Crystal  Space group  Case  Functional  Cell volume per atom [Å³/atom]  experimental value
A15 V₃Pd  -  +0.5% uniaxial strain along [111]  MEAM (force field)  14  unstrained V3Pd (Pm-3n): volume 13.96 Å³/atom (diffraction)
Ba2GaO3Br  P4/nmm  -  r2SCAN  19  -
Ta₃Zr₃VBi₂  P6̄2m, No. 189  -  SOGGA  20  -
Sc₅PdIn₄  P4/mmm, No. 123  -  r2SCAN  22  -
Zr₅Co  Cmmm, No. 65  -  PET-OMat-S (machine-learned potential)  21  -
LiIn₃Sb₂Te₂  P4̄m2, No. 115  -  PET-MAD-S 1.6 (machine-learned potential)  34  -
C₁₈H₁₀Cl₂O₂S₂  P1̄, No. 2  at 0.5 GPa  r2SCAN+D4  11  C18H10Cl2O2S2 (P-1) at ambient pressure: volume 11.20 Å³/atom (130 K, diffraction)
TaRuAl  Amm2, No. 38  -  r2SCAN  15  -
KBe₂F₅  C2, No. 5  -1% uniaxial strain along [001]  PBEsol  13  -
RbNbBr₃  P6₃/mmc, No. 194  -  PBEsol  29  -
SnGe₂SiTe₈  P4̄, No. 81  -  MACE-MPA-0 (machine-learned potential)  36  -
PtPd2Ni6  C2/m  -  PET-OMat-S (machine-learned potential)  12  -
SrLa₂S₂F₄  I4/mmm, No. 139  -  OFR2  18  -
TiAg  I4₁/amd, No. 141  -  EAM (force field)  18  TiAg (P4/mmm): volume 17.17 Å³/atom (diffraction)
Be2Zn5S7  R3m  -  HSE06  18  -
Hf₃TiSe₈  R3̄m, No. 166  -  LDA  23  -